Calculated properties

## ordered In$_{0.5}$Ga$_{0.5}$Se, 2D sheet, +4.8% biaxial strain in its plane
PET-OMat-S (machine-learned potential) results
lowest Γ-point phonon frequency excluding acoustic modes (imaginary reported as negative): 42.44 1/cm

## ordered GaP$_{0.75}$As$_{0.25}$ (Amm2, orthorhombic), at 6 GPa
PET-MAD-S 1.6 (machine-learned potential) results
volume: 19 A^3/atom

## AuGaSe$_{2}$ (P3m1, trigonal)
PBE results
average nearest-neighbor distance: 2.513 angstrom
a: 4.258 angstrom
c-axis lattice parameter: 6.797 angstrom
mean Se-site bond distance (CN = 4): 2.598 angstrom

## Ag$_{3}$Cu$_{2}$NiSn$_{2}$ (Pmm2, orthorhombic), -2.25% biaxial strain in the (001) plane, other dimensions held
LDA results
density of states within about 0.2 eV of the Fermi energy: 0.328 states/eV per atom
energy relative to the unstrained structure: 15.30 meV/atom
average in-plane stress (σ$_{xx}$ + σ$_{yy}$)/2 (tensile > 0): -7.519 GPa

## Nb5C2N3 (R-3m), at 8 GPa
LAK results
density of states within about 0.2 eV of the Fermi energy: 0.402 states/eV per atom

## CdHgZnTe$_{3}$ (Imm2, orthorhombic)
HSE06@PBE results
remark: doubtful: differences from other cells or methods may come from unequal k-meshes, smearings or other settings
calculated E$_{gap}$: 1.1 eV

## Nb2O5 (Pbam), +1% uniaxial strain along [010], other dimensions held
revTPSS results
electron effective mass m*: 0.98 mₑ
measured: unstrained Nb2O5 (phase not stated): electron mass = 3 m_e (density-of-states)

## ordered Sn$_{0.5}$Si$_{0.5}$O$_{2}$ (Cmmm, orthorhombic), -1% uniaxial strain along [100]
PBE results
a: 6.265 angstrom
cell length b: 6.501 angstrom
c-axis lattice parameter: 2.994 angstrom
crystal density: 5.741 g/cm3
average nearest-neighbor distance: 1.847 angstrom
minimum first-shell distance around Si: 1.758 angstrom

## ordered Hf$_{0.5}$Zr$_{0.5}$S$_{2}$ (P2/m, monoclinic)
PET-MAD-S 1.6+D3(BJ) (machine-learned potential) results
volume: 23 A^3/atom

## hexagonal CdS, +1.2% biaxial strain in the (11-20) plane
LDA results
harmonic average of the effective mass of holes over crystal directions: 0.293 mₑ
energy relative to the unstrained structure: 1.719 meV/atom
average in-plane stress (σ$_{xx}$ + σ$_{yy}$)/2 (tensile > 0): 1.077 GPa
measured: unstrained CdS (P63mc): hole mass = 0.8 m_e (300 K)

## AuCoPO$_{4}$ (Cmcm, orthorhombic)
PBE+U results
formation energy: -1.6 eV/atom

## 1T-HfSe$_{2}$
rev-vdW-DF2 results
lowest Γ-point phonon frequency excluding acoustic modes (imaginary reported as negative): 98.56 1/cm

## Li2MgGeO4 (C2/m)
SevenNet-l3i5 (machine-learned potential) results
modulus of rigidity (Hill average): 54.44 GPa
Hill-averaged Young's modulus: 140.2 GPa

## Cu$_{2}$BiS$_{3}$ (P2$_{1}$/c, monoclinic)
PET-OMat-S (machine-learned potential) results
volume: 22 A^3/atom

## PtNi3Al4 (R3)
PET-OMat-S (machine-learned potential) results
lowest Γ-point phonon frequency excluding acoustic modes (imaginary reported as negative): 125.0 1/cm

## Cs$_{2}$HgF$_{4}$ (I4/mmm, tetragonal), -1.5% biaxial strain in the (001) plane
WC results
energy relative to the unstrained structure: 1.500 meV/atom
average in-plane stress (σ$_{xx}$ + σ$_{yy}$)/2 (tensile > 0): -0.715 GPa

## ThIrPb (P-62m, hexagonal)
r2SCAN+rVV10 results
volume: 23 A^3/atom

## ordered Cd$_{0.5}$Zn$_{0.5}$Se (R3m, rhombohedral)
PBEsol+U results
calculated minimum vertical band gap: 0.665 eV
measured: Cd0.5Zn0.5Se (alloy, F-43m): band gap = 2.1 eV (experimental value quoted from Adachi's 2009 compilation)

## ordered MoS$_{0.25}$Se$_{1.75}$ (Cm, monoclinic), +2.4% biaxial strain in the (100) plane
LDA results
harmonic average of the effective mass of holes over crystal directions: 0.723 mₑ

## ordered Si$_{1.5}$Ge$_{1.5}$N$_{4}$ (P-6, hexagonal)
r2SCAN+rVV10 results
remark: doubtful
harmonic average of the effective mass of holes over crystal directions: 4.411 mₑ

## ThAu (Cmcm, orthorhombic), -3% biaxial strain in the (001) plane
PBEsol results
density of states within about 0.2 eV of the Fermi energy: 1.022 states/eV per atom
mean magnitude of the group velocity on the Fermi surface: 3.273 10⁵ m/s
energy relative to the unstrained structure: 18.02 meV/atom
average in-plane stress (σ$_{xx}$ + σ$_{yy}$)/2 (tensile > 0): -4.044 GPa

## PbIn2Te4, sheet, on the lattice of PbBi2Te4
HSE06 results
calculated minimum vertical band gap: 1.053 eV

## CsRbZrCl$_{6}$ (F-43m, cubic)
PBEsol results
remark: doubtful
harmonic average of the effective mass of holes over crystal directions: 1.681 mₑ

## NbMoN$_{2}$ (P-3m1, trigonal)
PBE results
volume: 10 A^3/atom